Computed values

Task: estimate the DFT (PBEsol) result for calcite-type GaBO3 (R-3c) (-1.2% biaxial strain in the (0001) plane).
Answer: E<sub>strained</sub> − E<sub>unstrained</sub> 4.220 meV per atom and avg. in-plane stress (+ = tension) -6.227 GPa

Q: What does DFT (PBEsol) give for CoPd (R-3m, #166) (-0.75% (0001) biaxial strain) (remark: not the ground state)?
A: The lattice constant a is 2.624 angstrom, the lattice constant c is 12.69 angstrom, the crystallographic density D<sub>x</sub> is 10.88 g/cm^3, the average distance from each atom to its closest neighbor is 2.602 angstrom, the minimum first-shell distance around Co is 2.602 angstrom and the maximum first-shell bond length around cobalt is 2.624 angstrom.

Q: What does DFT (PBE) give for copper diphosphide (CuP<sub>2</sub>) (P2<sub>1</sub>/c, #14)?
A: The minimum first-shell distance around Cu is 2.267 angstrom and the maximum first-shell bond length around copper is 2.483 angstrom.

Task: estimate the Stillinger-Weber (force field) result for Hg<sub>2</sub>STe (P3m1, #156).
Answer: B<sub>0</sub> 50 GPa

Task: estimate the DFT (PBE) result for hcp Re (P63/mmc) (+1.6% uniaxial strain along [1-100]) (remark: without LO-TO splitting).
Answer: highest phonon wavenumber at q = 0 (without LO–TO splitting) 114 cm-1

Q: What does SevenNet-0 (machine-learned potential) give for rhenium ditelluride (ReTe<sub>2</sub>) (P6<sub>3</sub>/mmc, #194) (remark: doubtful: it includes the strain energy of another functional's geometry)?
A: The ΔE<sub>f</sub> is 0.0 eV/atom.

Task: estimate the DFT (PBEsol) result for RuNa<sub>2</sub>O<sub>3</sub> (C2/m, #12).
Answer: calculated bandgap energy 0.0 eV

Task: estimate the r2SCAN meta-GGA result for rock-salt TiN (Fm-3m) (-4.5% biaxial strain in the (001) plane).
Answer: near-Fermi-level density of states (DOS, window half-width ≈ 0.2 eV) 0.373 states/eV per atom, ⟨v<sub>F</sub>⟩ 7.718 10⁵ m/s, E<sub>strained</sub> − E<sub>unstrained</sub> 101.9 meV per atom and avg. in-plane stress (+ = tension) -41.70 GPa

Task: estimate the SCAN result for In<sub>2</sub>CdGeO<sub>6</sub> (P-6m2, #187) (under 16 GPa pressure).
Answer: near-Fermi-level density of states (DOS, window half-width ≈ 0.2 eV) 0.081 states/eV per atom

Task: estimate the DFT (PBE) result for TiSi4C5 (I-4m2).
Answer: Debye temperature Θ<sub>D</sub> from the average sound velocity 852.1 K

Task: estimate the PBE+D3(BJ) result for AgAuO<sub>8</sub>Cl<sub>2</sub> (R3m, #160).
Answer: crystallographic density D<sub>x</sub> 3.268 g/cm^3, average distance from each atom to its closest neighbor 1.603 angstrom, lattice constant a 6.093 angstrom, lattice constant c 23.88 angstrom and average distance from the Cl site to its 4 nearest neighbors 1.468 angstrom

Experiment gives unstrained InSb (F-43m) a highest zone-centre phonon of 184.8 cm⁻¹.
Q: What does PET-OMat-S (machine-learned potential) give for wurtzite indium(III) antimonide (under uniaxial strain of +3.6% in the [11-20] direction) (remark: without LO-TO splitting)?
A: The highest phonon wavenumber at q = 0 (without LO–TO splitting) is 161 cm-1.

Q: What does PET-OMAD-S (machine-learned potential) give for tetragonal Ga6InAlN8 (gallium indium aluminum nitride) (P-42m, tetragonal) (+0.5% (001) biaxial strain)?
A: The E<sub>strained</sub> − E<sub>unstrained</sub> is 0.427 meV per atom and the avg. in-plane stress (+ = tension) is 1.135 GPa.

Task: estimate the rVV10 result for VTa<sub>2</sub>C<sub>3</sub> (Immm, #71) (+2.4% (100) biaxial strain).
Answer: near-Fermi-level density of states (DOS, window half-width ≈ 0.2 eV) 0.456 states/eV per atom

In experiments on Ti (Im-3m), the volume is 17.68 Å³/atom (298 K, diffraction).
Task: estimate the DFT (PBE) result for beta-titanium.
Answer: average volume per atom 17 Å³ per atom

Q: What does PBE+D3(BJ) give for ZrTe2 (P-3m1)?
A: The average volume per atom is 28 Å³ per atom.

Task: estimate the PBE+D3 result for a sheet of Bi2STe2 (remark: doubtful).
Answer: E<sub>vac</sub> − E<sub>VBM</sub> 6.2 eV

Task: estimate the DFT (PBEsol) result for V3Mn3Sn2 (Pm) (-1% uniaxial strain along [010]).
Answer: lattice constant a 5.320 angstrom, b 4.220 angstrom, lattice constant c 5.424 angstrom, crystallographic density D<sub>x</sub> 8.255 g/cm^3, average distance from each atom to its closest neighbor 2.420 angstrom and minimum first-shell distance around V 2.257 angstrom

Task: estimate the DFT (PBEsol) result for sodium bismuth sulfide (NaBiS<sub>2</sub>) (R-3m, #166).
Answer: average volume per atom 23 Å³ per atom

Q: What does DFT (PBE) give for VNCl (Cmmm, #65) (under 4 GPa pressure)?
A: The near-Fermi-level density of states (DOS, window half-width ≈ 0.2 eV) is 0.358 states/eV per atom, the spin polarisation in the vicinity of the Fermi level is 59.57 % and the largest atomic spin magnetic moment is 0.710 μB.

Q: What does r2SCAN+D3(BJ) give for Ga<sub>2</sub>In<sub>4</sub>P<sub>3</sub>As<sub>3</sub> (Cm, #8)?
A: The calculated bandgap energy is 0.6 eV.

In experiments on unstrained GeTe (R3m), the density is 6.19 g/cm³ (298 K). In experiments on unstrained GeTe (rhombohedral, R3m), a = 4.156, c = 10.663 Å.
Task: estimate the DFT (PBEsol) result for α-germanium monotelluride (R3m, #160) (-2.4% (0001) biaxial strain).
Answer: lattice constant a 4.063 angstrom, lattice constant c 10.71 angstrom, crystallographic density D<sub>x</sub> 6.516 g/cm^3, average distance from each atom to its closest neighbor 2.799 angstrom, minimum first-shell distance around Ge 2.799 angstrom and maximum first-shell bond length around germanium 3.111 angstrom

Measurements on unstrained Ta2O5 (Pmmm) find a volume of 12.73 Å³/atom (diffraction).
Q: What does PET-OMat-S+D3(BJ) (machine-learned potential) give for tantala (Ta<sub>2</sub>O<sub>5</sub>) (Pmm2, #25) (+1.2% (001) biaxial strain) (remark: doubtful)?
A: The average volume per atom is 13 Å³ per atom.

Task: estimate the r2SCAN meta-GGA result for V<sub>2</sub>In<sub>4</sub>O<sub>7</sub> (P-3m1, #164).
Answer: net spin moment 0.0 μ_B/atom